Formula & Symmetry & System & Theory & Remark & Result & measured \\
\hline
β-Ta₂H & C222, no. 21 & - & RPA@r²SCAN & - & formation energy from the elements -0.14 eV/atom & Ta2H (phase not stated): formation enthalpy -32.6 kJ/mol, or -0.113 eV/atom (single crystal, 298 K) \\
Ag4LaY & F-43m & - & r2SCAN & - & density of states within about 0.2 eV of the Fermi energy 0.964 states/eV per atom & - \\
BiInS₃ & P2₁/m, no. 11 & biaxially strained by +0.8% in the (010) plane & PBEsol & - & calculated minimum direct energy gap 1.561 eV & BiInS3 (Pnma): band gap 1.3 eV (film, 500 nm, optical absorption) \\
Al₄GaSb₄As & Imm2, no. 44 & - & HSE06 & doubtful: it includes the strain energy of another functional's geometry & formation energy from the elements -0.33 eV/atom & - \\
Y₂Cu₃Al & Cm, no. 8 & - & r2SCAN & - & density of states within about 0.2 eV of the Fermi energy 0.598 states/eV per atom; direction-averaged Drude plasma frequency 3.388 eV; ρ_0λ averaged over transport directions 17.55 10⁻¹⁶ Ω m² & - \\
Cu₂ZnCdV₂O₈ & C2/m, no. 12 & biaxially strained by +4.5% in the (001) plane & r2SCAN & - & unit cell dimension a 9.185 Å; lattice parameter b 6.065 Å; cell parameter along the c axis 6.143 Å; density ρ 5.190 g cm⁻³; mean nearest-neighbour (NN) spacing 1.834 Å; distance from zinc to the closest atom in its first coordination shell 2.151 Å & - \\
D022 NbAl3 & I4/mmm & -1.5% uniaxial strain along [100] & WC & - & calculated bandgap energy 0.00 eV & unstrained NbAl3 (phase not stated): band gap 0 eV (metallic, no gap) \\
HfZrMoNi & P4mm & - & HSE06 & - & volume 17.3 Å³/atom & - \\
MgSnN2 & I-42d & -2% uniaxial strain along [100] & HSE06 & - & calculated bandgap energy 2.15 eV & unstrained MgSnN2 (alloy, Fm-3m): band gap 2.3 eV \\
Al₂In₂N₂PAs & Pmm2, no. 25 & biaxially strained by +2% in the (100) plane & r2SCAN & - & volume 18.2 Å³/atom & - \\
NbAuAl₂ & P4/mmm, no. 123 & - & r2SCAN & - & formation energy from the elements -0.46 eV/atom & - \\
SbOF & R-3m & - & HSE06 & doubtful: two programs disagree under PBEsol & cell parameter along the c axis 20.98 Å & - \\
IrPt₂Zn & P4/mmm, no. 123 & - & PBEsol & - & ρ_0λ averaged over transport directions 7.278 10⁻¹⁶ Ω m²; ρλ figure of merit for basal-plane transport 7.370 10⁻¹⁶ Ω m²; ρλ product along [001] 7.100 10⁻¹⁶ Ω m²; polycrystalline Poisson's ratio ν (Hill average) 0.340; v_L (polycrystal) 4.566 km/s; isotropic aggregate V_S 2.250 km/s & - \\
LiBaAlSb₂ & I4̄m2, no. 119 & - & SOGGA11 & - & formation energy from the elements -0.87 eV/atom & - \\
Ta₂MoPt & Fm3̄m, no. 225 & - & RPA@r²SCAN & - & formation energy from the elements -0.27 eV/atom & - \\
Hg₂IrCu₃ & R3̄m, no. 166 & - & r²SCAN+rVV10 & - & density of states within about 0.4 eV of the Fermi energy 0.391 states/eV per atom & - \\
Ag₉Pt & P4/mmm, no. 123 & - & PET-OMat-S (machine-learned potential) & - & formation energy from the elements 0.00 eV/atom & - \\
LiAgMoO4 & I-4 & - & PBEsol & - & formation energy from the elements -1.64 eV/atom & - \\
PdCo₂InSb & P3m1, no. 156 & - & MS-PBEl & - & formation energy from the elements -0.06 eV/atom & - \\
Mo₂Ge₃ & I4/mmm, no. 139 & - & HSE06 & - & calculated bandgap energy 0.00 eV & - \\
Ba₄CoCuO₆ & C2/m, no. 12 & - & r2SCAN & doubtful: the cell and its end members may not have kept one structure & mixing energy relative to Ba₂CuO₃ and Ba₂CoO₃ in the Immm structure -38.86 meV per atom & - \\
Mn2WSi & Ama2 & - & PBEsol & - & bulk elastic modulus 281 GPa & - \\
zincblende Si₀.₅Ge₀.₅ & - & biaxially strained by +2.4% in the (111) plane & LC-ωPBE & - & volume 21.1 Å³/atom & - \\
Sr₆SnO₈ & Fm3̄m, no. 225 & - & PBEsol & - & C44 50.38 GPa; polycrystalline Poisson's ratio ν (Hill average) 0.252; v_L (polycrystal) 5.715 km/s; isotropic aggregate V_S 3.291 km/s; Debye characteristic temperature from elastic data 422.8 K & - \\